Calculated properties

Crystal, Symmetry, System, measured, Functional, Remark, Result
Li2SrFe2, P63/mmc, -, -, GGA-PBE, -, lattice constant a 9.587 Å; c-axis lattice parameter 7.229 Å
Pb2SrIrO6, Fm-3m, at p = 9 GPa, -, GGA-PBEsol, -, lattice constant a 8.230 Å; crystallographic density Dx 9.415 g/cm³; average nearest-neighbor distance 2.113 Å; shortest center-to-vertex distance in the Sr coordination polyhedron 2.252 Å; maximum first-shell Sr–neighbour separation r_max 2.252 Å; ΔV/V -6.234 %
NbMo3S8, Pmm2, "biaxial ε∥ = -2.4%, (010) plane", -, r²SCAN+D3(BJ), -, lattice constant a 3.137 Å; b-axis lattice constant 12.27 Å; c-axis lattice parameter 5.437 Å; crystallographic density Dx 5.056 g/cm³; average nearest-neighbor distance 2.395 Å; shortest center-to-vertex distance in the S coordination polyhedron 2.392 Å
Si6C5Ge, Cm, at p = 4 GPa, -, GGA-PBE, -, lattice constant a 16.88 Å; b-axis lattice constant 3.137 Å; c-axis lattice parameter 5.626 Å; crystallographic density Dx 3.555 g/cm³; average nearest-neighbor distance 1.923 Å; shortest center-to-vertex distance in the Ge coordination polyhedron 2.213 Å
CuGaPCl, I212121, -, -, GGA-PBEsol, -, lattice constant a 5.506 Å; b-axis lattice constant 5.630 Å; c-axis lattice parameter 10.38 Å; crystallographic density Dx 4.123 g/cm³; average nearest-neighbor distance 2.289 Å; shortest center-to-vertex distance in the Cu coordination polyhedron 2.200 Å
WMoS4, P-6m2, "biaxial ε∥ = +2%, (0001) plane", -, PBE+D3(BJ), -, lattice constant a 3.213 Å; c-axis lattice parameter 12.02 Å; crystallographic density Dx 6.304 g/cm³; average nearest-neighbor distance 2.417 Å; shortest center-to-vertex distance in the W coordination polyhedron 2.420 Å; maximum first-shell W–neighbour separation r_max 2.420 Å
TiTaSiGe, Pmmn, "biaxial ε∥ = +1.2%, (100) plane", -, r²SCAN, -, lattice constant a 3.565 Å; b-axis lattice constant 4.689 Å; c-axis lattice parameter 7.612 Å; crystallographic density Dx 8.601 g/cm³; average nearest-neighbor distance 2.572 Å; shortest center-to-vertex distance in the Si coordination polyhedron 2.538 Å
Ga4PAs3, R3m, "biaxial ε∥ = -0.5%, (0001) plane", -, GGA-PBE, -, lattice constant a 4.001 Å; c-axis lattice parameter 39.49 Å; crystallographic density Dx 4.865 g/cm³; average nearest-neighbor distance 2.440 Å; shortest center-to-vertex distance in the Ga coordination polyhedron 2.388 Å; maximum first-shell Ga–neighbour separation r_max 2.488 Å
CoAgAlAs, Pm, "biaxial ε∥ = -2.25%, (001) plane", -, GGA-PBE, -, lattice constant a 6.479 Å; b-axis lattice constant 2.923 Å; c-axis lattice parameter 6.782 Å; crystallographic density Dx 7.288 g/cm³; average nearest-neighbor distance 2.444 Å; shortest center-to-vertex distance in the Ag coordination polyhedron 2.632 Å
GeSiO4, Pmn21, "biaxial ε∥ = +2.4%, (001) plane", -, GGA-PBEsol, -, lattice constant a 2.849 Å; b-axis lattice constant 8.864 Å; c-axis lattice parameter 4.205 Å; crystallographic density Dx 5.151 g/cm³; average nearest-neighbor distance 1.827 Å; shortest center-to-vertex distance in the Ge coordination polyhedron 1.869 Å
FeCo9, P-6m2, uniaxially strained by +1.5% along [1-100], -, GGA-PBE, -, lattice constant a 2.513 Å; c-axis lattice parameter 20.25 Å; crystallographic density Dx 8.889 g/cm³; average nearest-neighbor distance 2.465 Å; shortest center-to-vertex distance in the Co coordination polyhedron 2.460 Å; maximum first-shell Co–neighbour separation r_max 2.559 Å
Zr3Si3N8, C2, at p = 4 GPa, -, r²SCAN, -, lattice constant a 9.234 Å; b-axis lattice constant 7.337 Å; c-axis lattice parameter 6.643 Å; crystallographic density Dx 4.790 g/cm³; average nearest-neighbor distance 1.791 Å; shortest center-to-vertex distance in the N coordination polyhedron 1.693 Å
Nb3AsP2, Cm, -, -, r²SCAN, -, "lattice constant a 12.04 Å; b-axis lattice constant 3.389 Å; c-axis lattice parameter 10.09 Å; crystallographic density Dx 6.984 g/cm³; average nearest-neighbor distance 2.547 Å; ∠(a, c) of the conventional cell 106.2 degrees"
Pd6SiGe2, P3, -, -, GGA-PBE, -, lattice constant a 6.683 Å; c-axis lattice parameter 3.535 Å; crystallographic density Dx 9.858 g/cm³; average nearest-neighbor distance 2.503 Å; shortest center-to-vertex distance in the Pd coordination polyhedron 2.446 Å; maximum first-shell Pd–neighbour separation r_max 3.244 Å
Ag2ClBr, R-3m, "biaxial ε∥ = +3%, (0001) plane", -, GGA-PBE, -, lattice constant a 4.176 Å; c-axis lattice parameter 18.90 Å; crystallographic density Dx 5.779 g/cm³; average nearest-neighbor distance 2.864 Å; shortest center-to-vertex distance in the Cl coordination polyhedron 2.847 Å; maximum first-shell Cl–neighbour separation r_max 2.847 Å
W2MoCrC4, Pmm2, "biaxial ε∥ = -1.5%, (001) plane", -, GGA-PBEsol, -, lattice constant a 2.818 Å; b-axis lattice constant 5.467 Å; c-axis lattice parameter 4.979 Å; crystallographic density Dx 12.20 g/cm³; average nearest-neighbor distance 2.113 Å; shortest center-to-vertex distance in the Cr coordination polyhedron 2.085 Å
CuInSe2, P-4m2, -2% biaxial strain in the (001) plane, "unstrained CuInSe2 (chalcopyrite, I-42d): density = 5.77 g/cm³", r²SCAN, -, lattice constant a 4.044 Å; c-axis lattice parameter 5.928 Å; crystallographic density Dx 5.761 g/cm³; average nearest-neighbor distance 2.462 Å; shortest center-to-vertex distance in the Se coordination polyhedron 2.413 Å; maximum first-shell Se–neighbour separation r_max 2.608 Å
LaBiV2O7, Imma, -, -, PBE+U, -, lattice constant a 7.275 Å; b-axis lattice constant 7.437 Å; c-axis lattice parameter 10.39 Å
CsErSe4, P4/nbm, uniaxially strained by +1.6% along [001], -, GGA-PBEsol, not the ground state, lattice constant a 6.117 Å; c-axis lattice parameter 9.133 Å; crystallographic density Dx 5.987 g/cm³; average nearest-neighbor distance 2.708 Å; shortest center-to-vertex distance in the Er coordination polyhedron 2.944 Å; maximum first-shell Er–neighbour separation r_max 2.944 Å
Li2PdFeF7, Imma, -, -, PBE+U, -, lattice constant a 7.620 Å; b-axis lattice constant 10.66 Å; c-axis lattice parameter 7.101 Å
Mn3ZnF8, P-42m, -, -, GGA-PBEsol, -, lattice constant a 5.166 Å; c-axis lattice parameter 5.171 Å; crystallographic density Dx 4.598 g/cm³; average nearest-neighbor distance 2.056 Å; shortest center-to-vertex distance in the Mn coordination polyhedron 2.131 Å; maximum first-shell Mn–neighbour separation r_max 2.365 Å
TiSnSe2Te2, -, sheet, -, r²SCAN, -, lattice constant a 3.766 Å; b-axis lattice constant 6.872 Å; average nearest-neighbor distance 2.671 Å; thickness excluding van der Waals radii 3.412 Å
HfZrSn2Se8, C2, "biaxial ε∥ = -2%, (010) plane", -, GGA-PBEsol, -, lattice constant a 7.991 Å; b-axis lattice constant 11.11 Å; c-axis lattice parameter 7.994 Å; crystallographic density Dx 5.330 g/cm³; average nearest-neighbor distance 2.529 Å; shortest center-to-vertex distance in the Sn coordination polyhedron 2.552 Å
ZnSnS2, P-6m2, at 0.5 GPa, -, rev-vdW-DF2, -, lattice constant a 3.831 Å; c-axis lattice parameter 16.89 Å; crystallographic density Dx 3.842 g/cm³; average nearest-neighbor distance 2.433 Å; shortest center-to-vertex distance in the Zn coordination polyhedron 2.233 Å; maximum first-shell Zn–neighbour separation r_max 2.233 Å
TaSiC2, P3m1, -, -, GGA-PBE, -, lattice constant a 3.226 Å; c-axis lattice parameter 16.48 Å; crystallographic density Dx 7.814 g/cm³; average nearest-neighbor distance 1.976 Å; shortest center-to-vertex distance in the Ta coordination polyhedron 2.027 Å; maximum first-shell Ta–neighbour separation r_max 2.170 Å
SrMgVO4, I4mm, at p = 5 GPa, -, GGA-PBE, -, lattice constant a 3.717 Å; c-axis lattice parameter 11.95 Å; crystallographic density Dx 4.566 g/cm³; average nearest-neighbor distance 1.957 Å; shortest center-to-vertex distance in the O coordination polyhedron 1.845 Å; maximum first-shell O–neighbour separation r_max 2.006 Å
Ge2ZrTiO8, P2, -, -, r²SCAN, -, "lattice constant a 5.369 Å; b-axis lattice constant 5.387 Å; c-axis lattice parameter 5.521 Å; crystallographic density Dx 4.903 g/cm³; average nearest-neighbor distance 1.907 Å; ∠(a, c) of the conventional cell 119.0 degrees"
graphite (C), P63/mmc, -1% biaxial strain in the (0001) plane, "unstrained C (graphite, P63/mmc): a = 2.46, c = 6.7 Å (300 K); unstrained C (hexagonal diamond, P63/mmc): density = 3.51 g/cm³ (theoretical density)", rev-vdW-DF2, -, lattice constant a 2.441 Å; c-axis lattice parameter 6.625 Å; crystallographic density Dx 2.334 g/cm³; average nearest-neighbor distance 1.409 Å; shortest center-to-vertex distance in the C coordination polyhedron 1.409 Å; maximum first-shell C–neighbour separation r_max 1.409 Å
defect chalcopyrite ZnGa2S4, I-4, -, "a = 5.274, c = 10.44 Å (defect chalcopyrite, 298 K, structure uncertain), density = 3.8 g/cm³ (defect chalcopyrite, structure assignment uncertain)", r²SCAN, -, lattice constant a 5.307 Å; c-axis lattice parameter 10.39 Å; crystallographic density Dx 3.781 g/cm³; average nearest-neighbor distance 2.292 Å
ZrGe2SiO8, Cmmm, "biaxial ε∥ = +0.8%, (001) plane", -, GGA-PBEsol, -, lattice constant a 6.267 Å; b-axis lattice constant 6.473 Å; c-axis lattice parameter 5.885 Å; crystallographic density Dx 5.460 g/cm³; average nearest-neighbor distance 1.871 Å; shortest center-to-vertex distance in the Ge coordination polyhedron 1.916 Å
thortveitite-type zinc pyrovanadate, -, "biaxial ε∥ = +2%, (010) plane", -, GGA-PBEsol, -, lattice constant a 6.566 Å; b-axis lattice constant 8.280 Å; c-axis lattice parameter 5.083 Å; crystallographic density Dx 4.272 g/cm³; average nearest-neighbor distance 1.768 Å; shortest center-to-vertex distance in the Zn coordination polyhedron 1.992 Å
CsCd4As3, P4/mmm, -, "a = 4.499, c = 10.787 Å (200 K, diffraction)", DFT-LDA, -, lattice constant a 4.424 Å; c-axis lattice parameter 10.52 Å; crystallographic density Dx 6.515 g/cm³; average nearest-neighbor distance 2.824 Å